Simulation summary

LuPrSn$_6$ (P4/mmm, #123) / SevenNet-0 (machine-learned potential) / B$_0$: 55 GPa
Pt / DFT (PBE) / B$_0$: 249 GPa [lab value: bulk modulus 282.7 GPa (fcc, 300 K)]
Ge$_3$C (P3m1, #156) / GFN1-xTB (tight binding) / B$_0$: 95 GPa
Al2AsSb (R3m) / revPBE+D3(BJ) / B$_0$: 65 GPa
GaInAsBi (R3m, #160) / DFT (PBE) / B$_0$: 42 GPa
TiSnS4 (P-3m1) / vdW-DF / B$_0$: 29 GPa
Cd$_4$Hg$_2$S$_3$Se$_3$ (P3m1, #156) / PET-OMat-S (machine-learned potential) / B$_0$: 47 GPa
Hf$_2$TiTaO$_8$ (P2, #3) / CHGNet 0.3.0 (machine-learned potential) / B$_0$: 148 GPa
Zr4PtSi3 (Pm) / MACE-MPA-0 (machine-learned potential) / B$_0$: 137 GPa
TaZn$_2$ (Fd$\bar{3}$m, #227), constrained to the HfZn$_2$ lattice / DFT (PBE) / B$_0$: 93 GPa
Ga$_3$Al$_3$PSb$_5$ (P3m1, #156) / PET-OMAD-S (machine-learned potential) / B$_0$: 52 GPa
WNbIr$_2$Co$_4$ (Amm2, #38) / PET-OMat-S (machine-learned potential) / B$_0$: 262 GPa
fcc Sr / PET-OMAD-S (machine-learned potential) / B$_0$: 12 GPa [lab value: bulk modulus 11.6 GPa (298 K, isothermal)]
SnSi$_5$ (I$\bar{4}$m2, #119) / GFN1-xTB (tight binding) / B$_0$: 81 GPa
NbRuCoAl (P4mm, #99) / DFT (PBE) / B$_0$: 200 GPa
GdTlSeTe (R3m, #160) / MACE-MPA-0 (machine-learned potential) / B$_0$: 30 GPa
elpasolite Cs$_2$NaYF$_6$ (Fm$\bar{3}$m, #225) / PET-MAD-S 1.6+D3(BJ) (machine-learned potential) / B$_0$: 40 GPa
MgCdSSe (Pmm2, #25) / DFT (PBE) / B$_0$: 50 GPa
WNbS$_2$Te$_2$ (P$\bar{6}$m2, #187) / PBE+D3(BJ) / B$_0$: 53 GPa
In$_3$P$_2$Sb (P3m1, #156) / PET-OMAD-S (machine-learned potential) / B$_0$: 54 GPa
BaCdF$_4$ (R$\bar{3}$m, #166) / DFT (PBEsol) / B$_0$: 79 GPa
Ge$_2$Si (P3m1, #156) / DFT (PBE) / B$_0$: 69 GPa
CdI2-type HfTe$_2$ / r2SCAN+D3(BJ) / B$_0$: 26 GPa
LaYAl2O6 (Imm2) / MACE-MPA-0+D3(BJ) (machine-learned potential) / B$_0$: 193 GPa
Y$_3$AlN$_4$ (P3m1, #156), constrained to the In$_3$AlN$_4$ lattice / PET-OMAD-S (machine-learned potential) / B$_0$: 188 GPa
BaSrBiCl (P4/mmm, #123) / DFT (PBEsol) / B$_0$: 29 GPa
SnSi4Ge5 (I-4) / GFN1-xTB (tight binding) / B$_0$: 76 GPa
Ti$_2$N$_2$O (Cmc2$_1$, #36) / MACE-MPA-0+D3(BJ) (machine-learned potential) / B$_0$: 30 GPa
TiAlN$_2$ (P4/mmm, #123) / DFT (r2SCAN) / B$_0$: 278 GPa
In$_2$GaSb$_3$ (Cm, #8) / DFT (PBE) / B$_0$: 39 GPa
galena (PbS) (Fm$\bar{3}$m, #225) / MACE-MPA-0 (machine-learned potential) / B$_0$: 50 GPa [lab value: bulk modulus 59.3 GPa (galena)]
rock salt ScN (Fm$\bar{3}$m, #225) / LAK / B$_0$: 224 GPa [lab value: bulk modulus 221 GPa (powder, synchrotron XRD in a diamond anvil cell to 53.9 GPa)]